formula & space group & system & functional & remark & highest zone-center phonon frequency [cm⁻¹] & experiment \\
\hline
FeAsCl & #31 & - & GGA-PBE & without LO-TO splitting & 366 & - \\
ScH$_{2}$F & #123 & same cell size and shape as InH$_{2}$F & PET-MAD-S 1.6 (machine-learned potential) & without LO-TO splitting & 1649 & - \\
rock-salt LaTe & #225 & - & WC & without LO-TO splitting & 156 & - \\
MgCdS$_{2}$ & #156 & +1% uniaxial deformation along [1$\bar{1}$00], cell otherwise fixed & GGA-PBE & without LO-TO splitting & 312 & - \\
orthorhombic RuB$_{2}$ & - & +2% [001] uniaxial strain & optB88-vdW & without LO-TO splitting & 819 & - \\
Cd$_{3}$SeTe$_{2}$ & #156 & - & DFT-LDA & without LO-TO splitting & 188 & - \\
SnMoO$_{4}$ & #65 & - & MACE-MPA-0 (machine-learned potential) & without LO-TO splitting & 704 & SnMoO4 (P213): highest zone-centre phonon = 911 cm⁻¹ (nanostructure, Raman) \\
Pb4TeSe3 & Pm-3m & -1.2% uniaxial strain along [111] & GGA-PBE & without LO-TO splitting & 98 & - \\
HfMoN2 & P-6m2 & +2% biaxial strain in the (0001) plane, other dimensions held & PET-MAD-S 1.6 (machine-learned potential) & without LO-TO splitting & 616 & - \\
cubic CaF$_{2}$ & - & ε$_{biax}$ = +1.2% in the (001) plane & GGA-PBEsol & without LO-TO splitting & 322 & unstrained CaF2 (fluorite, Fm-3m): highest zone-centre phonon = 323 cm⁻¹ (single crystal, 300 K, Raman spectroscopy) \\
NbV$_{3}$O$_{8}$ & #21 & - & SevenNet-l3i5 (machine-learned potential) & without LO-TO splitting & 729 & - \\
CoNi$_{3}$Si$_{8}$ & #47 & - & GGA-PBE & without LO-TO splitting & 413 & - \\
InGaSe$_{2}$ & #123 & ε$_{biax}$ = +4.5% in the (001) plane & PET-OMAD-S (machine-learned potential) & without LO-TO splitting & 186 & - \\
In$_{3}$GaSb$_{2}$As$_{2}$ & #156 & - & MACE-MPA-0 (machine-learned potential) & without LO-TO splitting & 215 & - \\
Al$_{5}$P$_{3}$As$_{2}$ & #160 & - & PET-OMAD-S (machine-learned potential) & without LO-TO splitting & 450 & - \\
RbO$_{3}$Br & #160 & - & PET-OMAD-S (machine-learned potential) & without LO-TO splitting & 768 & - \\
B$_{2}$PN & - & 2D sheet, +3% in-plane biaxial strain & AM05 & without LO-TO splitting & 1144 & - \\
W$_{2}$VSi$_{3}$ & #8 & - & PET-OMAD-S (machine-learned potential) & without LO-TO splitting & 446 & - \\
ZrRuN$_{2}$ & #166 & -3% [11$\bar{2}$0] uniaxial strain & GGA-PBEsol & without LO-TO splitting & 630 & - \\
ZrSiO$_{4}$ & #14 & - & r²SCAN & without LO-TO splitting & 851 & ZrSiO4 (zircon, tetragonal, I41/amd): highest zone-centre phonon = 1008 cm⁻¹ (Raman spectroscopy) \\
BaSi$_{2}$ & #213 & same cell size and shape as SrSi$_{2}$ & PET-OMat-S (machine-learned potential) & without LO-TO splitting & 391 & BaSi2 (orthorhombic, Pnma): highest zone-centre phonon = 486 cm⁻¹ (film, Raman microscopy) \\
cubic SrTiO3 & Pm-3m & +0.8% uniaxial strain along [111] & GGA-PBEsol & without LO-TO splitting & 534 & unstrained SrTiO3 (cubic perovskite, Pm-3m): highest zone-centre phonon = 544 cm⁻¹ (single crystal, 300 K, infrared ellipsometry) \\
In$_{3}$AlAs$_{3}$Bi & #38 & - & r2SCAN+D4 & without LO-TO splitting & 301 & - \\
BaPbTi$_{2}$O$_{6}$ & #123 & - & PET-OMAD-S (machine-learned potential) & without LO-TO splitting & 666 & - \\